Computed values

Compound & Symmetry & Case & experiment & Theory & Remark & Result \\
\hline
SnSiGe2O8 & P2/m & +1.12% shear strain between [001] and [010] & - & PET-MAD-S 1.6 (machine-learned potential) & - & lowest zone-centre optic mode frequency (negative when imaginary) 149.8 cm⁻¹ \\
tavorite LiHFePO$_{5}$ & - & AFM, alternating (001) planes & LiHFePO5 (P-1): volume 9.72 Å³/atom (diffraction) & PBE & - & atomic volume 10 Å3/atom \\
B1 LaSe & - & - & volume 27.65 Å³/atom (diffraction) & PBEsol & - & atomic volume 27 Å3/atom \\
Sc$_{3}$YB$_{2}$N$_{6}$ & Cm, no. 8 & (100) biaxial strain, ε = -2% & - & r2SCAN+rVV10 & doubtful & hole eff. mass (directional harmonic avg.) 1.467 m_e \\
Si3C2Ge & P3m1 & - & - & r2SCAN+rVV10+SOC & doubtful: it includes the strain energy of another functional's geometry & ΔE$_{f}$ 0.1 eV atom⁻¹ \\
Nb$_{3}$Mo$_{3}$Co$_{7}$ & R3m, no. 160 & uniaxially strained by +1% along [0001] & - & MACE-MPA-0 (machine-learned potential) & - & elastic strain energy 1.081 meV per atom; uniaxial stress (tension positive) 2.635 GPa \\
ordered Ba$_{0.5}$Ca$_{0.5}$NbO$_{3}$ & P4/mmm, no. 123 & - & - & PBEsol & - & mass density 5.821 g/cm³; average nearest-neighbor distance ⟨d$_{NN}$⟩ 2.166 Å; unit cell dimension a 4.033 Å; unit cell dimension c 8.055 Å; average distance from the Nb site to its 6 nearest neighbors 2.016 Å \\
PbS2 & I4/mcm & -1% biaxial strain in the (100) plane & - & PBEsol & - & atomic volume 23 Å3/atom \\